With DD-r2SCANH, we obtain for MgIn2Se2Te2 (space group C2) (-3.6% biaxial strain in the (001) plane, other dimensions held) a theoretical smallest direct gap of 2.177 eV.

Calculations on sodium oxide (space group P63/mmc) with r²SCAN yield a density of 1.556 g/cm³, a mean distance to the nearest neighbour of 2.282 Å, a lattice constant a of 3.643 Å, a lattice constant c of 11.51 Å and a shortest distance from Na to another atom of 2.282 Å. Experiment gives Na2O (fluorite, Fm-3m) a density of 2.39 g/cm³ (X-ray).

Calculations on Co2 Cu1 Pd2 (space group I4mm) with PET-OMat-S (machine-learned potential) yield an energy of formation of 0.02 eV/atom.

Calculations on Al2 Ga3 N4 Sb1 (space group Cm) (biaxial ε∥ = +1%, (001) plane) with GGA-PBEsol yield a density of states within about 0.2 eV of the Fermi level of 0.169 states/eV per atom and a mean in-plane stress, positive in tension of 2.020 GPa.

With PBEsol+DMFT, we obtain for Ba1 N2 Nb1 O8 (space group P-3m1) a largest lasting moment of a d shell in the paramagnet of 0.583 μB, a largest instantaneous moment of a d shell of 1.468 μB and a mass enhancement of the quasiparticles of 1.913.

Calculations on rutile lead dioxide with SCAN+rVV10 yield a volume of 14.0 Å³/atom. Experiment gives it a volume of 13.88 Å³/atom (diffraction).

With HSE, we obtain for ordered PbGe0.75Sn0.25 (space group Cmm2) a density of states within about 0.2 eV of the Fermi level of 0.189 states/eV per atom.

Calculations on Mo1 O6 Sr1 Te1 (space group P312) with LDA+U (remark: doubtful) yield a mean electron mass of 1.98 m_e.

Calculations on C4 Cl3 Co1 O4 Sn1 (space group R3) with rVV10 yield a volume of 19.7 Å³/atom.

With r2SCAN+rVV10, we obtain for ordered VS0.5Se1.5 (space group Pmn21) (biaxial ε∥ = +1.5%, (001) plane) a spin polarisation near the Fermi level of 77.19 %, a largest spin moment on one atom of 1.333 μB, an energy relative to the unstrained cell of 3.551 meV/atom and a mean in-plane stress, positive in tension of 1.897 GPa.

With rigid-ion Morse (force field), we obtain for Ca4 O10 Ti3 (space group I4/mmm) (P = 5 GPa) a volume of 11.5 Å³/atom.

Calculations on Au3 Cr1 Pd4 (space group I4/mmm) with r²SCAN yield a volume of 15.9 Å³/atom.

Calculations on Co1 Ge1 Ru1 Zr1 (space group P-43m) with TM (remark: doubtful: it includes the strain energy of another functional's geometry) yield an energy relative to the F-43m order of -41.83 meV/atom.

Calculations on Heusler TiCo2Al (space group Fm-3m) (+1% uniaxial deformation along [001]) with GGA-PBEsol yield a density of 6.679 g/cm³, a mean distance to the nearest neighbour of 2.497 Å, a shortest distance from Ti to its first shell of neighbours of 2.497 Å, a longest distance from Ti to its first shell of neighbours of 2.497 Å and a mean transverse strain of -0.341 %.

Calculations on Al1 As1 Ga3 Sb3 (space group R3m) with SevenNet-l3i5 (machine-learned potential) (remark: without LO-TO splitting) yield a top optical phonon of 315 cm-1.

With rVV10, we obtain for Mo1 Pt1 Se4 (space group C2/m) a volume of 22.2 Å³/atom.

With PBEsol+D3, we obtain for Ga2 Se1 Si1 (space group I-42d) a theoretical band gap of 1.02 eV.

Calculations on ordered YTe0.5S0.5 (space group P63/mmc) with r²SCAN yield a volume of 24.9 Å³/atom.

Calculations on Mn1 Ni2 (space group C2/m) (+2.25% uniaxial deformation along [010]) with N12 yield a net moment of 0.00 μB/atom.

With vdW-DF-cx, we obtain for Au3 Ni2 Sr1 (space group P6/mmm) a theoretical band gap of 0.00 eV.

Calculations on MnTiF6 (space group P-1) (-3% biaxial strain in the (010) plane) with BLYP (remark: doubtful) yield a hole mass (harmonic mean over directions) of 1.792 m_e.

Calculations on Cd2 Ge3 (space group C2/m) with HSE12s yield a theoretical band gap of 0.00 eV.

With PET-MAD-S 1.6 (machine-learned potential), we obtain for Pt3 Ti2 (space group Cmcm) an energy of formation of -1.00 eV/atom.

With r²SCAN, we obtain for Ba1 F6 Pb1 Sr1 (space group Imm2) (-2% uniaxial deformation along [100]) a volume of 17.6 Å³/atom.

With rev-vdW-DF2, we obtain for HfSnS4 (space group C2/m) (+3% biaxial strain in the (100) plane) a volume of 23.5 Å³/atom.

With r2SCAN+rVV10, we obtain for hydrogen chloride (space group Pnma) (P = 1.5 GPa) a theoretical band gap of 6.25 eV.

With WC, we obtain for C1 Mo1 Nb1 Sn1 (space group P-3m1) a density of states within about 0.2 eV of the Fermi level of 0.572 states/eV per atom.

With HSE, we obtain for Ag1 In2 Li1 Te4 (space group Aem2) a theoretical band gap of 0.77 eV.

With PET-OMAD-S (machine-learned potential), we obtain for In2ScAl5N8 (space group Cm) a volume of 12.1 Å³/atom.

Calculations on B3 In2 N5 (space group I-4m2) (P = 8 GPa) with HSE yield a theoretical band gap of 1.78 eV.

Calculations on Mg1 Pb4 Te7 Zn2 (space group Imm2) with MACE-MPA-0 (machine-learned potential) yield a volume of 40.5 Å³/atom.

Calculations on barium iron tantalate (space group Fm-3m) (P4/mmm ordering, 100% unlike pairs) with HSE (remark: not the ground state) yield a theoretical band gap of 2.80 eV.